How well do first-principles methods describe B1 LiBr?

Electronic dielectric constant
- expt.: 3.16 (293 K)
- expt.: 3.17
- expt.: 3.2 (from n squared)
- expt.: 3.19 (square of refractive index, labelled sodium D line)
- calculated, DFT (LDA): 3.692
- calculated, RPBE: 3.25
- calculated, r2SCAN, on the r2SCAN+rVV10 structure: 3.25
- calculated, PBE0: 3.23
- calculated, PBE+D3(BJ): 3.522
- calculated, revPBE+D3: 3.54
- calculated, DFT (PBE): 3.414
- calculated, B3LYP: 3.12
- calculated, RPBE+D3: 3.365
- calculated, PBE+D3: 3.489
- calculated, r2SCANh: 3.17
- calculated, hybrid DFT (HSE06): 3.24
- calculated, DFT (PBEsol): 3.565
- calculated, DFT (r2SCAN): 3.216

Shear modulus
- expt.: 15.02 GPa (NaCl structure, polycrystal, 298 K, Voigt-Reuss-Hill average of single-crystal constants, from single-crystal elastic constants)
- expt.: 14.7 GPa (rock salt, 300 K, Hill average of single-crystal elastic constants, ultrasonic pulse)
- expt.: 15.06 GPa (rock salt, 295 K, Hill average of single-crystal elastic constants, ultrasonic pulse)
- calculated, r2SCAN+D3: 20.8 GPa
- calculated, PBE0: 17.3 GPa
- calculated, PBE+D3: 21.1 GPa
- calculated, revPBE+D3: 23.7 GPa
- calculated, AM05: 16.9 GPa
- calculated, hybrid DFT (HSE06): 17.1 GPa
- calculated, BEEF-vdW: 16.9 GPa
- calculated, DFT (r2SCAN): 19 GPa
- calculated, rev-vdW-DF2: 18.6 GPa
- calculated, DFT (PBEsol): 19.13 GPa
- calculated, B3LYP: 13.7 GPa
- calculated, r2SCAN+D4: 19.5 GPa
- calculated, DFT (LDA): 22.01 GPa
- calculated, DFT (PBE): 16.16 GPa

Band gap
- expt.: 7.9 eV
- calculated, DFT (PBE): 4.91 eV
- calculated, GW (G0W0@LDA): 7.22 eV
- calculated, PBE0, on the r2SCAN structure: 6.90 eV
- calculated, rVV10: 4.74 eV
- calculated, DFT (LDA): 5.14 eV
- calculated, GW (G0W0@r2SCAN): 7.76 eV
- calculated, PBE0: 6.99 eV
- calculated, mBJ, on the r2SCAN structure: 6.99 eV
- calculated, mTASK, on the r2SCAN structure: 9.14 eV
- calculated, AM05: 4.96 eV
- calculated, DFT (PBEsol): 4.98 eV
- calculated, GLLB-SC: 8.42 eV
- calculated, GW (G0W0@PBEsol): 7.23 eV
- calculated, hybrid DFT (HSE06): 6.21 eV